{"compound": "D022 tantalum trialuminide", "space_group": "I4/mmm, no. 139", "method": "EAM (force field)", "volume per atom [Å³/atom]": 17, "measured": "volume = 15.75 Å³/atom (293 K, diffraction)"}
{"compound": "thortveitite (Sc2Si2O7)", "space_group": "C2/m", "method": "LDA", "formation energy [eV per atom]": -3.5}